Crystal & Symmetry & Case & Functional & Remark & Result & lab value \\
\hline
lead(IV) sulfide & P4/nmm & on the lattice of NpS2 & r²SCAN & - & lowest optical phonon at the zone centre (negative if imaginary) -83.93 cm⁻¹ & - \\
monoclinic yttrium oxide & C2/m & +1.5% biaxial strain in the (010) plane & r²SCAN & - & longest distance from Y to its first shell of neighbours 2.776 Å; strain normal to the (010) plane -1.131 % & - \\
Zn₃S₂Te & P6₃mc & - & r²SCAN & - & formation energy -0.77 eV per atom & - \\
C₈H₆N₂O₂Se₄ & P-1 & +1.6% biaxial strain in the (100) plane, other dimensions held & r2SCAN+D3(BJ) & - & hole mass (harmonic mean over directions) 0.574 m_e; energy relative to the unstrained cell 0.531 meV/atom; mean in-plane stress, positive in tension 0.358 GPa & - \\
Y₃InS₆ & Cmc2₁ & - & HSE & - & calculated smallest direct gap 3.197 eV & - \\
La2SnBr2 & R-3m & - & PET-OMat-S+D3(BJ) (machine-learned potential) & - & formation energy -1.59 eV per atom & - \\
Gd₂YMn₄Sn₄ & Immm & - & HSE & not the ground state & density of states within about 0.4 eV of the Fermi level 0.423 states/eV per atom; spin polarisation near the Fermi level -59.32 %; largest spin moment on one atom 7.084 μB & - \\
ordered Mg₀.₅Cd₀.₅O & P4/mmm & - & r²SCAN & - & elastic constant C33 249.2 GPa; elastic constant C44 79.77 GPa; Poisson's ratio (Hill average) 0.290; longitudinal speed of sound in a polycrystal 6.534 km/s; transverse speed of sound in a polycrystal 3.551 km/s; elastic Debye temperature 520.6 K & - \\
SnSi4C & Imm2 & -2.4% biaxial strain in the (001) plane & GGA-PBEsol & - & calculated band gap 0.00 eV & - \\
monoclinic tetrathiafulvalene (C₆H₄S₄) & - & - & rVV10 & doubtful & mean electron effective mass 1.46 electron masses & - \\
indium(I) selenide & P6₃/mmc & at 4 GPa & BEEF-vdW & doubtful: it includes the strain energy of another functional's geometry & enthalpy relative to the Pnnm structure -55.95 meV/atom & - \\
Cr₅Mo₄Fe & P4/mmm & - & GGA-PBEsol & - & net magnetic moment 0.23 μB per atom & - \\
CoNi₃ & I4/mmm & - & r²SCAN & without LO-TO splitting & highest zone-center phonon frequency 280 cm⁻¹ & - \\
C15 ZrMo₂ & Fd-3m & - & r2SCAN+rVV10 & - & volume 18.2 Å³ per atom & volume 18.36 Å³/atom (diffraction) \\
ScCN₂F & Cmcm & - & GGA-PBEsol & - & formation energy -1.57 eV per atom & - \\
tungsten diselenide & P-6m2 & -3% biaxial strain in the (0001) plane & HSE06+D3 & - & mean electron effective mass 0.41 electron masses & - \\
ordered Al₀.₅Ga₀.₅N & P3m1 & +2.4% uniaxial strain along [0001] & GGA-PBEsol & - & lowest optical phonon at the zone centre (negative if imaginary) 179.5 cm⁻¹; mean electronic relative permittivity 5.202; long-wavelength refractive index (mean over directions) 2.281; birefringence (extraordinary less ordinary index) 0.062 & Al0.5Ga0.5N (alloy, P63mc): electronic permittivity 4.4 (film, in the basal plane, infrared ellipsometry) \\
ordered In₀.₅Ga₀.₅Te & I222 & - & r²SCAN & - & longest distance from Ga to its first shell of neighbours 3.657 Å & - \\
PtCu2Al & P4/mmm & - & MACE-MPA-0 (machine-learned potential) & - & elastic constant C44 84.69 GPa; Poisson's ratio (Hill average) 0.342; longitudinal speed of sound in a polycrystal 4.767 km/s; transverse speed of sound in a polycrystal 2.337 km/s; elastic Debye temperature 329.8 K & - \\
bismuth dioxide & P4₂/mnm & - & LAK & - & density of states within about 0.2 eV of the Fermi level 0.358 states/eV per atom & - \\
ordered Cd₀.₇₅Hg₀.₂₅S₀.₂₅Se₀.₇₅ & Pm & - & LDA & - & calculated band gap 0.00 eV & - \\
4H-silver & - & - & mBEEF & - & density of states within about 0.2 eV of the Fermi level 0.267 states/eV per atom; mean Fermi velocity 14.31 10⁵ m/s & - \\
Ag₂CdGeS₃Te & Cm & - & MACE-MPA-0 (machine-learned potential) & - & lowest optical phonon at the zone centre (negative if imaginary) 32.05 cm⁻¹ & - \\
MnCu₂Ga & P4/mmm & - & GGA-PBEsol & not the ground state; doubtful: it relaxed to a cell whose proportions differ from the given one's by over 8% & volume 12.2 Å³ per atom & - \\